DFT results

Compound  Symmetry  Case  Functional  Calculated E<sub>g</sub> [eV]  experiment
HfZr<sub>2</sub>Cu(110)  #123  8.9 Å thick film  HISS  0.00  -
In<sub>2</sub>GaAlN<sub>2</sub>P<sub>2</sub>  #6  -  HSE06 hybrid DFT  0.00  -
GeTe<sub>2</sub> (germanium ditelluride)  #15  (001) face, 20.1 Å thick film  HSE12s  0.77  GeTe2 (amorphous): optical gap 0.85 eV (film, as-deposited, 100 nm thick, Tauc plot)
AgMnO4  P21/c  (010) surface, 4.2 Å film  GW (G₀W₀@PBE)  3.47  -
CuNbO<sub>3</sub>(010)  #2  18.0 Å thick film  r2SCAN meta-GGA  1.20  bulk CuNbO3 (monoclinic, C2/m): band gap 2.0 eV
Mg<sub>2</sub>AuAg  -  thin film exposing the (110) face, approximately 9 Å thick, with Cu on the outermost Ag sites  rev-vdW-DF2  0.00  -
double perovskite Ba<sub>2</sub>MgMoO<sub>6</sub>  -  -  DFT (PBEsol)  2.16  band gap 2.7 eV (powder, diffuse reflectance)
VNi<sub>5</sub>(100)  #65  5.2 Å thick film  HSE06 hybrid DFT  0.00  -
orthorhombic lanthanum titanium trioxide  -  -  HSE06 hybrid DFT  0.00  band gap 0.2 eV (300 K, optical conductivity)
AgIBr<sub>2</sub>(100)  #12  11.0 Å thick film  sX-LDA  1.26  -
Ba<sub>2</sub>Sr<sub>2</sub>Ir<sub>2</sub>O<sub>9</sub>  #164  -  r2SCAN meta-GGA  0.00  -
Mg4NiCu  P4/mcc  -  r2SCAN meta-GGA  0.00  -
Ga5NAs4  Imm2  (100) surface, 7.7 Å film  HISS  2.34  -
Mg3RhCu2  P-3m1  (10-10) surface, 7.6 Å film  r2SCAN meta-GGA  0.00  -
half-Heusler LuPtSb(110)  -  6.8 Å thick film  HISS  0.34  -
InGeTe  R-3m  -  TASK  0.00  -